Computed values

formula & symmetry & case & theory & result & experimental value \\
\hline
Fe5Co3 & Im-3m & +1.6% biaxial strain in the (001) plane, other dimensions held & PBEsol & near-Fermi-level density of states (DOS, window half-width ≈ 0.2 eV) 0.461 states/eV per atom; spin polarization near E$_F$ -31.15 %; highest spin moment of any atom 2.683 Bohr magnetons; strain-induced change in total energy 7.980 meV per atom; mean in-plane normal stress in the tension-positive convention 7.425 GPa & - \\
Ni$_6$PtFe & P4/mmm, tetragonal & - & r2SCAN & near-Fermi-level density of states (DOS, window half-width ≈ 0.2 eV) 0.993 states/eV per atom; spin polarization near E$_F$ -67.65 %; highest spin moment of any atom 3.090 Bohr magnetons & - \\
TcO2 & P42/mnm & - & PBE & near-Fermi-level density of states (DOS, window half-width ≈ 0.2 eV) 0.612 states/eV per atom & - \\
B11 AgTi & - & - & WC & near-Fermi-level density of states (DOS, window half-width ≈ 0.2 eV) 0.521 states/eV per atom & - \\
PbLaP & P$\bar{6}$m2, hexagonal & - & r2SCAN & near-Fermi-level density of states (DOS, window half-width ≈ 0.2 eV) 0.494 states/eV per atom; Fermi-surface average of v$_F$ 5.489 10⁵ m/s & - \\
CrPS3 & C2/m & - & r2SCAN & near-Fermi-level density of states (DOS, window half-width ≈ 0.2 eV) 0.351 states/eV per atom; spin polarization near E$_F$ -12.47 %; highest spin moment of any atom 2.787 Bohr magnetons & - \\
LiRh2As & Fm-3m & at 3 GPa & optB88-vdW & near-Fermi-level density of states (DOS, window half-width ≈ 0.2 eV) 0.592 states/eV per atom; Fermi-surface average of v$_F$ 2.643 10⁵ m/s & - \\
triiron silicide (Fe$_3$Si) & Pm$\bar{3}$n, cubic & keeping the V$_3$Si lattice & PBEsol & near-Fermi-level density of states (DOS, window half-width ≈ 0.2 eV) 0.672 states/eV per atom; spin polarization near E$_F$ -18.38 %; shear modulus (VRH average) 72.08 GPa; Young's modulus (Voigt–Reuss–Hill average) 175.2 GPa; C11 243.9 GPa; C12 32.00 GPa & unstrained Fe3Si (Fm-3m): shear modulus 88 GPa (experimental value quoted from Rausch and Kayser), Young's modulus 203.07 GPa \\